ordered AuGa1.75Al0.25 (space group Amm2) was studied in PET-OMat-S (machine-learned potential), where its cell volume per atom equals 19.6 Å^3/atom.
As measured, unstrained Cr2SiO4 (Fddd) has a volume of 10.89 Å³/atom (diffraction). Within PBE, chromium(II) orthosilicate (space group Fddd) (uniaxially strained by -1.5% along [001]) is found to have a cell volume per atom of 11.3 Å^3/atom.
ordered CdSe0.5Te0.5 (space group R3m) (+3% (0001) biaxial strain) was studied in Stillinger-Weber (force field), where its cell volume per atom equals 31.9 Å^3/atom.
Ni6SbTe2 (space group I4mm) was studied in MACE-MPA-0 (machine-learned potential), where its cell volume per atom equals 15.4 Å^3/atom.
In the lab, Sb2O3 (Fd-3m) at ambient pressure shows a volume of 17.10 Å³/atom (diffraction). Within PET-MAD-S 1.6 (machine-learned potential), antimony trioxide (space group P-3m1) (at p = 3 GPa) is found to have a cell volume per atom of 13.8 Å^3/atom.
Within MACE-MPA-0+D3(BJ) (machine-learned potential), ScInO3 (space group R32) is found to have a cell volume per atom of 12.4 Å^3/atom.
Within PBE, TaNb3S8 (space group P2/m) (-1.5% biaxial strain in the (001) plane) is found to have a cell volume per atom of 19.5 Å^3/atom.
BaSrZr2S6 (space group P-6m2) was studied in PET-OMAD-S (machine-learned potential), where its cell volume per atom equals 23.9 Å^3/atom.
As measured, PbFI (P4/nmm) has a volume of 26.33 Å³/atom (293 K, diffraction). Within MACE-MPA-0 (machine-learned potential), PbFI (space group P4/nmm) is found to have a cell volume per atom of 29.4 Å^3/atom.
In experiments on Ga2S3 (Cc) at ambient pressure, the volume is 21.34 Å³/atom (294 K, diffraction). Within LDA, gallium(III) sulfide (space group Imm2) (at p = 6 GPa) is found to have a cell volume per atom of 18.3 Å^3/atom.
CuLi2As (space group Fm-3m) was studied in vdW-DF-cx, where its cell volume per atom equals 13.5 Å^3/atom.
Within PET-MAD-S 1.6 (machine-learned potential), SnSiGe2 (space group P-4m2) is found to have a cell volume per atom of 24.9 Å^3/atom.